monoclinic RuBiSe (space group P2_1/c, monoclinic) by HSE06 (remark: doubtful: it includes the strain energy of another functional's geometry) → E_f -0.40 eV per atom
RbTaF6 (space group Fm-3m), +3% uniaxial strain along [111] by HSE06 → calculated band gap Eg 8.81 eV
HfTiAg4Al2 (space group P-6m2) by PBEsol → elastic modulus C33 230.2 GPa, elastic modulus C44 48.46 GPa, Poisson's ratio from the Hill-averaged bulk and shear moduli 0.320, vL (polycrystal) 4.806 km s⁻¹, speed of sound (shear waves, polycrystal) 2.472 km s⁻¹, Debye temperature (elastic) 318.2 K
CaTe (space group P63/mmc), at 1.5 GPa, started as wurtzite by HSE06 → calculated band gap Eg 2.73 eV [measured: CaTe (Fm-3m) at ambient pressure: optical gap 4.1 eV]